First-principles data

Compound, Space group, System, Theory, Remark, Result, experiment
fcc Pt, -, +1% uniaxial deformation along [111], GGA-PBEsol, -, mean atomic volume 15.1 Å³ per atom, unstrained Pt (Fm-3m): volume 15.08 Å³/atom (diffraction)
PNO, I212121, +2% biaxial strain in the (010) plane, PET-MAD-S 1.6 (machine-learned potential), -, lowest zone-center optical phonon frequency (negative if imaginary) 207.1 cm^-1; lattice thermal conductivity (κ_xx + κ_yy + κ_zz)/3 at 300 K 49.91 W m-1 K-1; average κ_L at 300 K (isotopically pure) 49.97 W m-1 K-1, -
orthorhombic RuCu, #38, -, r2SCAN+rVV10, -, formation enthalpy 0.26 eV atom⁻¹, -
Cu2GaAl3, P-4m2, -, GAM, -, density of states N(E) averaged over approximately E_F ± 0.2 eV 0.284 states/eV per atom, -
monoclinic Ti3Ge5As, #5, -, LDA, -, formation enthalpy -0.56 eV atom⁻¹, -
orthorhombic ScInCdSe3, #63, in the unit cell of ScInZnSe3, GGA-PBEsol, without LO-TO splitting, highest Γ-point phonon frequency 253 cm^-1, -
KLiCdSe2, I-4m2, -, MVS, -, conduction-band effective mass 0.26 m0, -
In4Bi3SbS4, P1, -, r2SCAN+rVV10, -, mixing energy relative to InSbS and InBiS in the C2/m structure -0.244 meV atom⁻¹, -